DFT results

formula, space group, case, measured, method, remark, result
SnPb4S3Se2, No. 44, -1% biaxial strain in the (100) plane, -, SevenNet-l3i5 (machine-learned potential), without LO-TO splitting, highest optical phonon frequency at Γ 207 cm⁻¹
Ga5P2As2Sb, Imm2, -, -, DFT (PBEsol), -, calculated electronic band gap 0.31 eV
MoP2, No. 12, -, MoP2 (Cmc21): bulk modulus 238 GPa (equation-of-state fit to compression data), HISS, -, bulk modulus K 214 GPa
AuSr, No. 166, -, -, PET-MAD-S 1.6 (machine-learned potential), -, elastic modulus C44 13.17 GPa; ν (Hill average) 0.312; longitudinal acoustic velocity (polycrystalline average) 2.840 km s⁻¹; vt (polycrystal) 1.485 km s⁻¹; θD from the mean sound velocity 148.9 K
MgAgBa2, No. 38, -, -, DFT (r2SCAN), -, bulk modulus K 17 GPa
CdMgSeTe, No. 160, at 4 GPa, -, DFT (PBEsol), -, average volume per atom 28.0 Å³ per atom
NbGaO4, No. 12, +4.5% biaxial strain in the (010) plane, -, r²SCAN+rVV10, -, calculated smallest direct gap 4.397 eV
Al2Sn4O11, P-1, -, -, HSE06+D3(BJ), without LO-TO splitting, highest optical phonon frequency at Γ 1039 cm⁻¹
SnCaK2S4, No. 10, -, -, hybrid DFT (HSE06), -, calculated smallest direct gap 1.551 eV
In2Cu2Co, No. 156, -, -, WC, -, average DOS within approximately ±0.2 eV of the Fermi level 0.738 states/eV per atom; spin polarization around the Fermi energy -21.67 %
BaSi2, P6/mmm, -2% biaxial strain in the (11-20) plane, unstrained BaSi2 (Pnma): band gap 1.24 eV (diffuse reflectance), DFT (r2SCAN), -, calculated electronic band gap 0.00 eV
BaY4Ca, P4/mmm, -, -, PBEsol+SOC, -, average DOS within approximately ±0.2 eV of the Fermi level 1.766 states/eV per atom
B2 PdLi, -, +2% biaxial strain in the (111) plane, unstrained PdLi (Pm-3m): volume 13.31 Å³/atom (diffraction), MS-B86bl, -, average volume per atom 13.5 Å³ per atom
Pd5Ta, No. 10, -, -, vdW-DF-cx, -, average volume per atom 15.0 Å³ per atom
GaIn2YO6, No. 187, -, -, PET-OMat-S (machine-learned potential), -, isotropic shear modulus μ (Hill approximation) 46.29 GPa; Young's modulus E in the Hill approximation 125.2 GPa; elastic modulus C11 208.7 GPa; elastic modulus C12 143.9 GPa; elastic modulus C13 91.69 GPa; elastic modulus C33 205.9 GPa
InNi2, No. 227, -, -, DFT-LDA, -, ΔEf -0.06 eV atom⁻¹
Ga3Fe4, No. 139, -, -, DFT (PBEsol), -, average volume per atom 12.4 Å³ per atom
TcKRb2O4, No. 82, at 10 GPa, -, DFT (PBEsol), without LO-TO splitting, highest optical phonon frequency at Γ 838 cm⁻¹
Rh2MgCa2, No. 71, -, -, SevenNet-0 (machine-learned potential), doubtful: it relaxed to a cell whose proportions differ from the given one's by over 8%, isotropic shear modulus μ (Hill approximation) 23.18 GPa; Young's modulus E in the Hill approximation 63.35 GPa; ν (Hill average) 0.367; longitudinal acoustic velocity (polycrystalline average) 4.839 km s⁻¹; vt (polycrystal) 2.221 km s⁻¹; θD from the mean sound velocity 266.2 K
H4PbNCl3, No. 146, -, -, WC, -, calculated smallest direct gap 2.894 eV
Zn3CdS3Se, No. 160, -, -, TASK, -, hole eff. mass (directional harmonic avg.) 0.506 mₑ
SnAg, No. 51, -, -, PET-OMAD-S (machine-learned potential), -, average volume per atom 20.9 Å³ per atom
AlZn2BaGe, No. 44, -, -, DFT (PBEsol), -, ΔEf -0.36 eV atom⁻¹
MgZn6Y2, No. 164, -, -, BLYP, -, calculated electronic band gap 0.00 eV